Li2Tb2Ni15 (space group R-3m) | r²SCAN | formation enthalpy: -0.20 eV/atom
Fe2Co2Al7 (space group I4/mmm) | r²SCAN | compression modulus: 162 GPa
HgIn2S4 (space group Fd-3m) | G0W0 with spin-orbit coupling | theoretical E_g: 1.57 eV [lab value: band gap 2.0 eV (spinel, 300 K, direct, optical)]
BaMg5Ga2 (space group Immm) | r²SCAN | average volume per atom: 25.0 A^3/atom
calcium plumbate (space group Pbam) | HSE | average volume per atom: 13.8 A^3/atom [lab value: volume 13.73 Å³/atom (diffraction)]
Hf2TaGe2 (space group P4/mbm), (211) slab | r²SCAN (remark: on (211), with the saddle 0.66 eV below the gas) | ΔE‡_diss from H2(g) (r²SCAN): 0 eV
TaMo2O8 (space group Cm) | r2SCAN+U | mass density: 4.71 g/cm3 | ΔE vs. competing phases: 44 meV atom⁻¹
BaCaTi2O6 (space group Amm2) | HSE | theoretical E_g^dir: 4.15 eV | theoretical band gap including spin-orbit coupling: 3.78 eV | mass density: 5.03 g/cm3 | ΔE vs. competing phases: 29 meV atom⁻¹
Hf2Mn (space group Fd-3m) | r²SCAN | average energy of a set of vacancies: 1.43 eV
In4As3P (space group P-43m), (100) slab | the study of adsorption in HSE06 (starting from r2SCAN+rVV10's structures) | E_ad of O using HSE06: 0.59 eV | E_ad of S using HSE06: -0.74 eV | E_ads(O) − E_ads(S) (HSE06): 1.33 eV
NaCaMnO4 (space group Cmcm) | r2SCAN+U | mass density: 3.18 g/cm3 | ΔE vs. competing phases: 36 meV atom⁻¹
L1₁-ordered PtCu, (01-15) slab | r²SCAN | vacuum work function: 5.00 eV